First-principles data

Crystal & Symmetry & System & Functional & Remark & Result & measured \\
\hline
In2TeO6 & P321 & - & DFT-HSE06 & - & theoretical least direct gap 3.17 eV; density 6.79 g/cm³; energy above competing phases -107 meV/atom & - \\
ZnAl$_2$SnSb$_4$ & P-42m, #111 & - & DFT-HSE06 & - & theoretical least direct gap 0.51 eV; theoretical band gap with spin-orbit coupling 0.14 eV & - \\
PrBO3 & C2/c & - & DFT-HSE06 & 4f levels left out & theoretical least direct gap 6.47 eV & - \\
rhombohedral MoTiLi$_{2}$O$_{6}$ & R3 & - & r2SCANh & - & theoretical least direct gap 4.02 eV; theoretical band gap with spin-orbit coupling 3.80 eV; density 4.24 g/cm³; energy above competing phases 55 meV/atom & - \\
(PH4)Cl·3HF & R3 & - & DFT-HSE06 & - & theoretical least direct gap 6.91 eV & - \\
Ga$_2$SiO$_5$ & P-1, #2 & - & DFT-HSE06 & - & theoretical least direct gap 5.68 eV & - \\
Tl$_2$SnI$_6$ & Fm-3m, #225 & - & DFT-HSE06 & - & theoretical least direct gap 0.60 eV & - \\
MgZn$_2$Al$_3$Sb$_3$Te$_3$ & Pmn2$_1$, #31 & - & DFT-r2SCAN & - & theoretical least direct gap 1.87 eV & - \\
Mg$_3$CdSb$_8$ & P1, #1 & - & DFT-HSE06 & - & theoretical least direct gap 1.56 eV & - \\
orthorhombic C$_2$HfLaN$_5$Si$_4$ & Cmc2$_1$ & - & DFT-HSE06 & - & theoretical least direct gap 2.02 eV & - \\
r-BS & - & - & DFT-HSE06 & - & theoretical least direct gap 4.27 eV & - \\
CuHgCdAlTe$_4$ & I-4, #82 & - & DFT-HSE06 & - & theoretical least direct gap 1.41 eV & - \\
Be$_3$WN$_4$ & P-43m, #215 & - & DFT-HSE06 & - & theoretical least direct gap 4.51 eV; theoretical band gap with spin-orbit coupling 4.34 eV; density 6.25 g/cm³; energy above competing phases 68 meV/atom & - \\
chalcopyrite GaAlAs$_2$ & I-42d, #122 & - & DFT-HSE06 & - & theoretical least direct gap 2.08 eV; theoretical band gap with spin-orbit coupling 1.97 eV; density 4.46 g/cm³; energy above competing phases 4 meV/atom & - \\
wurtzite AlAs & P6$_3$mc, #186 & - & HSE06+D3 & - & theoretical least direct gap 2.63 eV; density 3.82 g/cm³; energy above competing phases 7 meV/atom & AlAs (F-43m): smallest direct gap 3.02 eV (300 K), density 3.729 g/cm³ (300 K) \\
Cd2In6Sn2AsP9 & C2 & - & DFT-HSE06 & - & theoretical least direct gap 1.14 eV & - \\
Cu$_2$Ti$_3$Nb$_2$O$_{12}$ & P-1, #2 & non-spin-polarized & DFT-HSE06 & - & theoretical least direct gap 1.73 eV; density 4.64 g/cm³ & - \\
Pd3SnO8 & C2/m & - & DFT-HSE06 & - & theoretical least direct gap 2.86 eV & - \\
Ba$_5$Ta$_4$O$_{15}$ & P-3m1, #164 & - & DFT-HSE06 & - & theoretical least direct gap 4.58 eV & - \\
KScSiS$_4$ & C2/m, #12 & - & HSEsol & - & theoretical least direct gap 3.01 eV; density 2.37 g/cm³; energy above competing phases 21 meV/atom & - \\
CsAg$_3$Hg$_2$SnAs$_4$Se$_{12}$ & C2, #5 & - & DFT-HSE06 & - & theoretical least direct gap 1.78 eV; theoretical band gap with spin-orbit coupling 1.74 eV & - \\
Mg$_2$GeS$_4$ & Fd-3m, #227 & - & DFT-HSE06 & - & theoretical least direct gap 1.27 eV & - \\
Cd$_2$SeS & Pmc2$_1$, #26 & - & DFT-HSE06 & - & theoretical least direct gap 1.80 eV; theoretical band gap with spin-orbit coupling 1.73 eV & - \\
(NO)(SO$_3$F) & R3m, #160 & - & DFT-HSE06 & - & theoretical least direct gap 2.37 eV & - \\
MgBeSe2 & P-4m2 & - & r2SCAN+rVV10 & - & theoretical least direct gap 3.24 eV & - \\
PaOsSb & F-43m, #216 & - & DFT-HSE06 & - & theoretical least direct gap 0.80 eV & - \\
Be3MoN4 & P-43m & - & DFT-HSE06 & - & theoretical least direct gap 3.79 eV; theoretical band gap with spin-orbit coupling 3.77 eV & - \\
Ba2SnTaO6 & Fm-3m & - & DFT-r2SCAN & - & theoretical least direct gap 0.43 eV & - \\
KInSb$_3$P & Pnma, #62 & - & DFT-HSE06 & - & theoretical least direct gap 0.92 eV & - \\
Hg$_2$GeTe$_4$ & I-42m, #121 & - & DFT-HSE06 & - & theoretical least direct gap 1.15 eV & Hg2GeTe4 (I-4): band gap 0.4 eV (polycrystal, Goldsmid-Sharp estimate from the measured Seebeck maximum) \\
NiPd$_3$O$_8$ & P4$_3$32, #212 & - & DFT-HSE06 & - & theoretical least direct gap 3.07 eV & - \\
Pr$_2$O$_2$Se & P-3m1, #164 & - & DFT-HSE06 & 4f levels left out & theoretical least direct gap 3.71 eV & - \\